Computed values

## SrSnSeO6 (space group P312)
r2SCAN meta-GGA results
average volume per atom: 13.7 A^3/atom

## ErWO4 (space group Cmmm)
MACE-MPA-0 (machine-learned potential) results
average volume per atom: 13.3 A^3/atom

## molybdenum dinitride (MoN2) (space group Fd-3m)
GGA-PBEsol results
average volume per atom: 25.4 A^3/atom

## Rh5Zn (space group P4/mmm)
HSE06 hybrid DFT results
average volume per atom: 13.5 A^3/atom

## SrPtSb2 (space group Cmmm)
HISS results
average volume per atom: 27.7 A^3/atom

## TaRu (space group Cmmm)
PET-OMAD-S (machine-learned potential) results
average volume per atom: 15.5 A^3/atom
observed: TaRu (P4/mmm): volume = 15.96 Å³/atom (diffraction)

## LaRuIn5 (space group P4/mmm)
MS1 results
average volume per atom: 23.9 A^3/atom

## InSnSb (space group P3m1)
DFT-LDA results
average volume per atom: 27.8 A^3/atom

## SnGe4Si7 (space group P3m1)
HSE06 hybrid DFT results
average volume per atom: 22.1 A^3/atom

## Nb3In (space group Pm-3n), -1% biaxial strain in the (110) plane
PET-OMAD-S (machine-learned potential) results
average volume per atom: 18.1 A^3/atom
observed: unstrained Nb3In (Pm-3n): volume = 18.64 Å³/atom (diffraction)

## Mg2BiN (space group R-3m)
HSE12+SOC results
average volume per atom: 17.4 A^3/atom

## PdGe (space group P213)
HSE12s results
average volume per atom: 15.5 A^3/atom
observed: PdGe (Pnma): volume = 15.75 Å³/atom (diffraction)